crystal & symmetry & case & experimental value & functional & remark & result \\
\hline
Hf2ZrSeTe5 & P3m1, No. 156 & at a pressure of 8 GPa & - & r²SCAN+D3(BJ) & without LO-TO splitting & ω_max(Γ) 259 cm^-1 \\
ZrReSi & P-62m, No. 189 & - & - & HSE12s & - & calculated bandgap energy 0.00 eV \\
PbSbO2F & P21/m, No. 11 & - & - & LDA & doubtful: it includes the strain energy of another functional's geometry & ΔHf -1.87 eV/atom \\
La4Ni2Zn2BC & I4/mmm & - & - & SCAN+rVV10 & - & volume per atom 21.4 Å^3/atom \\
TlInBi2S4 & R-3m, No. 166 & (1,1) superlattice & - & mBEEF & - & direction-averaged hole mass mh (harmonic mean) 0.263 mₑ \\
Ti2PtAl5 & Cmmm, No. 65 & - & - & mBEEF & - & near-Fermi-level density of states (DOS, window half-width ≈ 0.2 eV) 0.371 states/eV per atom \\
Zr2CS MAX phase & P63/mmc, No. 194 & under biaxial strain of +1.5% in the (10-10) plane & - & r2SCAN & - & electron-phonon coupling constant λ 0.161; mean free path of electrons at room temperature 18.34 nm \\
K2Li2SeTe & P4mm & +2.4% uniaxial strain along [110] & - & r2SCAN & - & ε(0) 8.6 \\
HfTa3Nb2Au2 & I4mm, No. 107 & - & - & PBEsol+DMFT & - & largest paramagnetic-state d-shell local moment at long times 0.089 μB; max. instantaneous d moment 1.701 μB; m*/m_band 1.023 \\
Co4P4SeS3 & R3 & - & - & LDA & doubtful: it includes the strain energy of another functional's geometry & ΔHf -0.74 eV/atom \\
KNbS2 & P63/mmc & - & - & r2SCAN & without LO-TO splitting & ω_max(Γ) 408 cm^-1 \\
Rh3PtGa2 & P-3m1, No. 164 & using the Rh3NiGa2 cell parameters & - & PBEsol & - & near-Fermi-level density of states (DOS, window half-width ≈ 0.2 eV) 0.488 states/eV per atom \\
ScHfRuPt & F-43m & - & - & HSE06 & - & min. optical phonon freq. at Γ (imag. as negative) 111.3 cm^-1 \\
rocksalt BaO & Fm-3m, No. 225 & under biaxial strain of -0.5% in the (110) plane & - & rigid-ion Morse (force field) & - & volume per atom 20.7 Å^3/atom \\
GaAlPAs & R3m, No. 160 & uniaxial strain ε = -3% along [0001] & - & r2SCAN & - & min. optical phonon freq. at Γ (imag. as negative) 74.33 cm^-1 \\
LaBiSc2O6 & R3, No. 146 & - & - & RPA@r²SCAN & - & ΔHf -3.17 eV/atom \\
YGaCO & R-3m & - & - & DD-RSH-CAM & - & calculated minimum direct band gap 2.718 eV \\
D03-ordered Fe3Al & - & under biaxial strain of +2% in the (001) plane, other dimensions fixed & unstrained Fe3Al (ordered bcc, Fm-3m): ordered moment = 2.14 μB (for Fe, Fe site with eight Fe neighbours) & WC & - & near-Fermi-level density of states (DOS, window half-width ≈ 0.2 eV) 1.073 states/eV per atom; mean Fermi speed 2.387 10⁵ m/s; spin polarisation near the Fermi level -51.83 %; maximum spin magnetic moment on a single atom 2.451 μB \\
Be4TeSe3 & Amm2, No. 38 & - & - & r²SCAN+D3(BJ) & - & ΔHf -0.71 eV/atom \\
Sr4Te3 & R-3m & +2% uniaxial strain along [11-20], other dimensions held & - & PET-MAD-S 1.6 (machine-learned potential) & - & min. optical phonon freq. at Γ (imag. as negative) 35.65 cm^-1 \\
Ga3PAsSb & Cm, No. 8 & - & - & SevenNet-0 (machine-learned potential) & - & volume per atom 24.4 Å^3/atom \\
Cu3Ti & Fm-3m, No. 225 & - & - & WC & without LO-TO splitting & ω_max(Γ) 280 cm^-1 \\
SrS2 & I4/mcm, No. 140 & - & SrS2 (C2/c): band gap = 2.47 eV (nanostructure, diffuse reflectance) & HSE12 & - & calculated bandgap energy 2.75 eV \\
AlP & P42/mnm, No. 136 & using the AlAs cell parameters & - & r2SCAN & - & min. optical phonon freq. at Γ (imag. as negative) 80.40 cm^-1 \\
ZnO & - & sheared by +6.75% between the [0001] and [1-100] axes & - & PET-OMat-S (machine-learned potential) & - & strain energy Es 7.001 meV/atom; τ_shear 2.574 GPa \\
BiGaO3 & R3c, No. 161 & - & - & PBEsol & - & compression modulus 123 GPa \\
Ge2BiInTe5 & Cm, No. 8 & - & - & r2SCAN & without LO-TO splitting & ω_max(Γ) 177 cm^-1 \\
AgAlSe2 & P3m1, No. 156 & uniaxial strain ε = -0.75% along [1-100] & unstrained AgAlSe2 (I-42d): band gap = 2.7 eV (powder, diffuse reflectance) & GW (G0W0@HSE06) & - & calculated minimum direct band gap 2.330 eV \\
PdCu2Al & F-43m, No. 216 & - & - & EAM (force field) & - & min. optical phonon freq. at Γ (imag. as negative) 144.6 cm^-1 \\
LaLuTa2O8 & C2 & - & - & HSEsol & - & calculated bandgap energy 5.56 eV \\
ScGeNO2 & Imma, No. 74 & - & - & mBJ & - & direction-averaged hole mass mh (harmonic mean) 0.899 mₑ \\
LaC & I4/mmm, No. 139 & - & - & r2SCAN & doubtful: the result may have an error that comes from the set-up or the analysis & electrical resistivity at 300 K 30.6 μΩ·cm \\